formula & symmetry & measured & functional & volume [Å3/atom] \\
\hline
hafnium(IV) silicate (HfSiO4) & F-43m, no. 216 & HfSiO4 (I41/amd): volume = 10.73 Å³/atom (diffraction) & DFT-PBEsol & 23.1 \\